First-principles data

According to evGW0 from r²SCAN, tetragonal NaTaO₃ has a lowest direct quasiparticle bandgap at the evGW₀ level of 4.86 eV. As measured, NaTaO3 (orthorhombic perovskite, Pnma) has a band gap of 4.0 eV.
At the evGW0 from r²SCAN level, BI3 (space group P63/m) shows a lowest direct quasiparticle bandgap at the evGW₀ level of 5.08 eV.
According to evGW0 from r²SCAN, mullite-type Al₅O₆(BO₃) has a lowest direct quasiparticle bandgap at the evGW₀ level of 8.69 eV.
According to evGW0 from r²SCAN, KC₆O₃NH₄ (space group P2₁/c, #14) has a lowest direct quasiparticle bandgap at the evGW₀ level of 4.52 eV.
According to evGW0 from r²SCAN, InTeS (space group P2₁/c, #14) has a lowest direct quasiparticle bandgap at the evGW₀ level of 1.30 eV.
At the evGW0 from r²SCAN level, PF₅ (space group P6₃/mmc, #194) shows a lowest direct quasiparticle bandgap at the evGW₀ level of 14.15 eV.
At the evGW0 from r²SCAN level, C6H10S (space group C2/c) shows a lowest direct quasiparticle bandgap at the evGW₀ level of 7.04 eV.
At the evGW0 from r²SCAN level, C2H6Te2 (space group C2/c) shows a lowest direct quasiparticle bandgap at the evGW₀ level of 3.09 eV.
According to evGW0 from r²SCAN, YInO3 (space group Pm-3m) has a lowest direct quasiparticle bandgap at the evGW₀ level of 4.58 eV.
At the evGW0 from r²SCAN level, A-type Y2O3 (space group P-3m1) shows a lowest direct quasiparticle bandgap at the evGW₀ level of 6.72 eV. When Y2O3 (Ia-3) is measured, the band gap is 5.6 eV (approximate value).
According to evGW0 from r²SCAN, Na₃SbO₄ (space group P2/c, #13) has a lowest direct quasiparticle bandgap at the evGW₀ level of 5.64 eV.
At the evGW0 from r²SCAN level, CsPO3 (space group P21/c) shows a lowest direct quasiparticle bandgap at the evGW₀ level of 9.22 eV.
According to evGW0 from r²SCAN, ordered Hg₀.₇₅Zn₀.₂₅S (space group P4̄3m, #215) has a lowest direct quasiparticle bandgap at the evGW₀ level of 1.02 eV.
According to evGW0 from r²SCAN, rucklidgeite (PbBi2Te4) (space group R-3m) has a lowest direct quasiparticle bandgap at the evGW₀ level of 0.79 eV.
At the evGW0 from r²SCAN level, ordered ZnTe₀.₂Se₀.₈ (space group I4̄m2, #119) shows a lowest direct quasiparticle bandgap at the evGW₀ level of 2.56 eV.
At the evGW0 from r²SCAN level, wolframite-type ScNbO₄ (space group P2/c, #13) shows a lowest direct quasiparticle bandgap at the evGW₀ level of 5.83 eV. Experimentally, it has a band gap of 4.8 eV (monoclinic wolframite-type, powder, UV-vis diffuse reflectance).